cubic titanium molybdenum silicide TiMoSi (space group F-43m, no. 216) / WC / D(E) averaged from about 0.2 eV below to about 0.2 eV above EF 0.861 states/eV per atom / avg. Fermi velocity vF 2.237 10⁵ m/s
Sc5AlN6 (space group P3m1), on the lattice of Ga5AlN6 / GGA-PBEsol / elastic constant C33 269.1 GPa / elastic constant C44 30.16 GPa / Poisson's ratio (Voigt–Reuss–Hill average) 0.469 / polycrystalline longitudinal sound velocity 7.907 km s⁻¹ / speed of sound (shear waves, polycrystal) 1.913 km s⁻¹ / Debye temperature (elastic) 290.5 K
NbWTe4 (space group P-6m2) / rev-vdW-DF2 / volume per atom 26 Å³/atom
monoclinic ordered Sn0.0625Si0.4375Ge0.5 (space group Cm, no. 8), (100)-plane biaxial strain: -1.2% / GFN1-xTB (tight binding) / volume per atom 23 Å³/atom
trigonal indium aluminum arsenide InAl2As3 (space group P3m1, no. 156) / GGA-PBE / volume per atom 25 Å³/atom
HfZr3CN3 (space group R3m) / PET-OMat-S (machine-learned potential) / lowest optical phonon frequency at Γ (imaginary shown as negative) 94.64 cm^-1
orthorhombic Ga-Al compound GaAl2 (space group Immm, no. 71) / PET-MAD-S 1.6 (machine-learned potential) / volume per atom 16 Å³/atom
orthorhombic Hf2NbCN2 (space group Immm, no. 71) / WC / D(E) averaged from about 0.2 eV below to about 0.2 eV above EF 0.309 states/eV per atom
cubic BaSnO3 (space group Pm-3m), -1% uniaxial strain along [111] / rigid-ion Morse (force field) / volume per atom 14 Å³/atom [experiment: unstrained BaSnO3 (Pm-3m): volume 13.87 Å³/atom (diffraction)]
MgZnO2 (space group P3m1), -2% biaxial strain in the (0001) plane / PET-MAD-S 1.6 (machine-learned potential) / energy relative to the unstrained structure 6.482 meV per atom / average in-plane stress (tensile positive) -4.527 GPa
PdIrSi (space group P-62m) / PET-OMat-S (machine-learned potential) / modulus of rigidity (Hill average) 49.12 GPa / E_Hill 136.8 GPa / elastic constant C11 285.2 GPa / elastic constant C12 236.4 GPa / elastic constant C13 163.2 GPa / elastic constant C33 242.4 GPa
L12 Pt3Fe / revPBE / formation energy per atom -0.2 eV per atom [experiment: formation enthalpy -82.6 kJ/mol (give or take 0.024)]
trigonal NbMo3S7Se (space group P3m1, no. 156) / GFN1-xTB (tight binding) (remark: doubtful: it relaxed to a cell whose proportions differ from the given one's by over 8%) / D(E) averaged from about 0.4 eV below to about 0.4 eV above EF 0.235 states/eV per atom
rhombohedral Gd-Y-Pt-Bi compound GdYPt2Bi2 (space group R3m, no. 160) / PET-OMat-S (machine-learned potential) / modulus of rigidity (Hill average) 41.14 GPa / E_Hill 106.1 GPa / elastic constant C11 139.8 GPa / elastic constant C12 56.46 GPa / elastic constant C13 55.29 GPa / elastic constant C33 140.7 GPa
cubic Pt-W-Ga compound Pt2WGa (space group Fm-3m, no. 225) / GGA-PBEsol / theoretical density 17.43 g/cc / mean nearest-neighbour distance 2.711 Å / lattice parameter a 6.260 Å / W-site bond length averaged over the 8 nearest neighbours 2.711 Å
orthorhombic In3AsSb2 (space group Imm2, no. 44), uniaxial [100] strain of +0.75% / GGA-PBE / largest In–ligand distance in the first coordination shell 2.874 Å / average lateral strain -0.217 %
O'3-NaNiO2 (space group C2/m) / DFT-LDA / D(E) averaged from about 0.2 eV below to about 0.2 eV above EF 0.312 states/eV per atom / avg. Fermi velocity vF 1.384 10⁵ m/s / spin polarization around the Fermi energy 73.01 % / maximum site-projected spin moment 0.694 μB [experiment: ordered moment 1 μB (monoclinic Jahn-Teller distorted layered structure, powder, for Ni, neutron diffraction)]
51R-silicon carbide, uniaxial [0001] strain of +0.75% / r2SCAN+rVV10 / electron effective mass m* 0.47 mₑ [experiment: unstrained SiC (α, P63mc): electron mass 0.6 m_e (averaged effective mass)]
4H-zinc sulfide (space group P63mc, no. 186), (0001)-plane biaxial strain: -1.5% / Stillinger-Weber (force field) / lowest optical phonon frequency at Γ (imaginary shown as negative) 56.54 cm^-1
orthorhombic platinum palladium germanide PtPdGe2 (space group Pmc21, no. 26), uniaxial [001] strain of +2% / PET-OMAD-S (machine-learned potential) / volume per atom 16 Å³/atom
orthorhombic tin (space group Imma, no. 74), (001)-plane biaxial strain: -1.5% / DFT-LDA / D(E) averaged from about 0.2 eV below to about 0.2 eV above EF 0.435 states/eV per atom / avg. Fermi velocity vF 13.16 10⁵ m/s
2H-tungsten diselenide, uniaxial [11-20] strain of +3% / DFT-LDA / lowest optical phonon frequency at Γ (imaginary shown as negative) 29.49 cm^-1
monoclinic ordered HgS0.25Se0.25Te0.5 (space group Pm, no. 6), under an applied pressure of 1.5 GPa / DFT-LDA / volume per atom 29 Å³/atom
tetragonal niobium (space group I4/mmm, no. 139) / MACE-MPA-0 (machine-learned potential) / volume per atom 18 Å³/atom [experiment: Nb (Im-3m): volume 17.98 Å³/atom (diffraction)]
orthorhombic hafnium tin oxide Hf3SnO8 (space group Amm2, no. 38) / GGA-PBE / electron effective mass m* 0.54 mₑ
rhombohedral ordered MgGe0.5Si0.5O3 (space group R3, no. 146) / GGA-PBE / volume per atom 10 Å³/atom
rock-salt lanthanum phosphide (space group Fm-3m, no. 225) / WC (remark: doubtful) / D(E) averaged from about 0.2 eV below to about 0.2 eV above EF 0.115 states/eV per atom
hexagonal PbCdSSe (space group P63mc, no. 186) / HSE06@PBE / computed band gap Eg 1.6 eV
trigonal yttrium lutetium aluminum oxide YLuAl2O6 (space group P-3m1, no. 164), under an applied pressure of 5 GPa / GGA-PBEsol / volume per atom 11 Å³/atom
cubic aluminum arsenide / optB88-vdW / volume per atom 24 Å³/atom [experiment: volume 22.67 Å³/atom (diffraction)]
Tl5Te3 (space group I4/mcm) / rev-vdW-DF2 / D(E) averaged from about 0.4 eV below to about 0.4 eV above EF 0.318 states/eV per atom
cubic BaTiO3 (space group Pm-3m), +1.6% biaxial strain in the (001) plane, other dimensions held / DFT-LDA / computed minimum direct band gap 1.746 eV [experiment: unstrained BaTiO3 (Pm-3m): band gap 3.41 eV (thermal gap from high-temperature equilibrium conductivity (above 600 C), conductivity minimum vs PO2)]